Simulation summary

Task: estimate the r²SCAN result for Ba2Mg6SiGe2 (space group Amm2, #38).
Answer: volume 26 Å³ per atom

Task: estimate the r²SCAN result for Hf4ZrSnN8 (space group Amm2, #38).
Answer: volume 12 Å³ per atom

Q: What does HSE06+D3 give for ZrOTe (space group P4/nmm, #129)?
A: The volume is 20 Å³ per atom.

Task: estimate the r²SCAN result for NaCoF3 (space group Cmcm, #63).
Answer: volume 11 Å³ per atom
Measurements on NaCoF3 (Pnma) find a volume of 11.83 Å³/atom (293 K, diffraction).

Q: What does HSE06 give for Sc8AsP3Se4 (space group R-3m, #166)?
A: The volume is 20 Å³ per atom.

Q: What does rVV10 give for neptunyl(VI) fluoride (space group R-3m, #166)?
A: The volume is 15 Å³ per atom.

Q: What does PET-OMAD-S (machine-learned potential) give for Sc6IrTe2 (space group P-62m, #189)?
A: The volume is 21 Å³ per atom.

Task: estimate the rev-vdW-DF2 result for Al3NiTe4Br4 (space group P1, #1).
Answer: volume 27 Å³ per atom

Task: estimate the GGA-PBEsol result for K3H2F (space group Immm, #71).
Answer: volume 21 Å³ per atom

Q: What does r2SCAN+D3(BJ) give for Pt2SSe3 (space group P21/m)?
A: The volume is 21 Å³ per atom.

Q: What does SevenNet-l3i5 (machine-learned potential) give for BaCa3Ag4Se2Te2F4 (space group I4mm)?
A: The volume is 21 Å³ per atom.

Task: estimate the MACE-MPA-0 (machine-learned potential) result for RuNiSi (space group Pnma, #62).
Answer: volume 12 Å³ per atom

Task: estimate the r²SCAN result for Fe4PdPtNi10 (space group P2/m, #10).
Answer: volume 12 Å³ per atom

Task: estimate the r²SCAN result for Sr2AgBi (space group Fm-3m, #225).
Answer: volume 32 Å³ per atom

Task: estimate the MACE-MPA-0 (machine-learned potential) result for SrPbSi (space group Pnma, #62).
Answer: volume 29 Å³ per atom

Task: estimate the PET-MAD-S 1.6 (machine-learned potential) result for α-tungsten monoboride.
Answer: volume 10 Å³ per atom
Experiment gives it a volume of 10.27 Å³/atom (diffraction).

Q: What does GGA-PBEsol give for aluminium phosphide (space group P42/mnm, #136)?
A: The volume is 21 Å³ per atom.

Task: estimate the GGA-PBEsol result for lanthanum oxybromide (space group P4/nmm, #129).
Answer: volume 21 Å³ per atom
In the lab, LaOBr (P4/nmm) shows a volume of 21.31 Å³/atom (diffraction).

Task: estimate the MACE-MPA-0 (machine-learned potential) result for Gd2CuO4 (space group I4/mmm).
Answer: volume 13 Å³ per atom
In the lab, it shows a volume of 12.75 Å³/atom (diffraction).

Q: What does r²SCAN give for Mg4Zr5 (space group I4/mmm, #139)?
A: The volume is 22 Å³ per atom.

Q: What does PET-OMat-S (machine-learned potential) give for Ga4Bi3SbS8 (space group R-3m)?
A: The volume is 24 Å³ per atom.

Task: estimate the PET-OMAD-S (machine-learned potential) result for Hf3CP (space group Cmcm, #63).
Answer: volume 16 Å³ per atom

Q: What does GGA-PBEsol give for ZnIr2Pd5 (space group Imma)?
A: The volume is 14 Å³ per atom.

Task: estimate the PET-OMAD-S (machine-learned potential) result for WAlGe (space group I4mm, #107).
Answer: volume 15 Å³ per atom

Q: What does GGA-PBEsol give for δ-Pd2Al3 (space group P-3m1)?
A: The volume is 16 Å³ per atom.

Task: estimate the r²SCAN result for Sr2WO4 (space group Fmmm, #69).
Answer: volume 14 Å³ per atom

Task: estimate the GGA-PBEsol result for Cu4Al4S4TeSe3 (space group Pm, #6).
Answer: volume 20 Å³ per atom

Task: estimate the r²SCAN result for Ta4IrRhNi16 (space group P-1, #2).
Answer: volume 12 Å³ per atom

Task: estimate the GGA-PBEsol result for La4SbTe3 (space group C2/m, #12).
Answer: volume 33 Å³ per atom

Task: estimate the GGA-PBEsol result for ZrCuGa (space group Pnma).
Answer: volume 16 Å³ per atom

Q: What does r2SCAN+D3(BJ)-ATM give for Ti6CN2O3 (space group C2/m, #12)?
A: The volume is 10 Å³ per atom.

Task: estimate the EAM (force field) result for PdFe3CuNi2 (space group P1, #1).
Answer: volume 12 Å³ per atom